DFT results

VNiSi$_2$ (No. 11) by r²SCAN -> calculated density 5.24 g/cm³, formation energy ΔE$_{cp}$ relative to the most competing phases 240 meV/atom, cohesive energy E$_c$ 4.95 eV per atom, total density of states (TDOS) at E$_F$ 0.30 per eV per atom
BaCaZr$_2$O$_6$ (No. 44) by r²SCAN -> atomic volume 14.0 Å³ per atom
Ni$_3$CdZn$_4$ (No. 121) by r2SCAN+rVV10 -> formation enthalpy 0.23 eV per atom
CrNi$_2$Ga$_2$ (No. 51) by r²SCAN -> atomic volume 13.5 Å³ per atom
Ga$_2$Sn$_2$O$_5$ (No. 4) by r2SCAN+rVV10 -> formation enthalpy -1.81 eV per atom
Ba$_3$Mn$_3$O$_7$ (No. 15) by r²SCAN -> calculated density 6.04 g/cm³, cohesive energy E$_c$ 5.23 eV per atom
MgAgSb (No. 120) by r2SCAN+rVV10 -> atomic volume 22.1 Å³ per atom [experiment: volume = 22.27 Å³/atom (diffraction)]
TiSi$_2$N$_4$ (No. 227) by r²SCAN -> calculated density 4.14 g/cm³, cohesive energy E$_c$ 5.87 eV per atom
Au$_4$S (No. 215) by PET-MAD, harmonic, on a structure that the potential relaxed and DFT didn't -> minimum optical mode frequency at Γ from a machine-learning force field (MLFF, imaginary modes negative) -13 cm⁻¹, highest zone-centre mode wavenumber from an ML force field neglecting LO/TO splitting 325 cm⁻¹, minimum phonon frequency over cell-doubling q-points with a machine-learned interatomic potential (negative values denote imaginary frequencies) -8 cm⁻¹, largest imaginary phonon frequency from a machine-learning potential (given as negative, 0 if none) -13 cm⁻¹, MLIP maximum phonon frequency 336 cm⁻¹
NiAlO2 (P21/m), double counting: following, bands: r2scan, kelvin: 600 by r2SCAN+DMFT at 600 K -> relative contribution of one type of magnetic ion to the states at the poorer band edge (DMFT) 0.00 %
Nb$_2$In (No. 139) by r²SCAN -> atomic volume 19.4 Å³ per atom
Ga7C (C2/m) by r²SCAN -> calculated density 5.72 g/cm³, formation energy ΔE$_{cp}$ relative to the most competing phases 38 meV/atom, cohesive energy E$_c$ 3.40 eV per atom, total density of states (TDOS) at E$_F$ 0.15 per eV per atom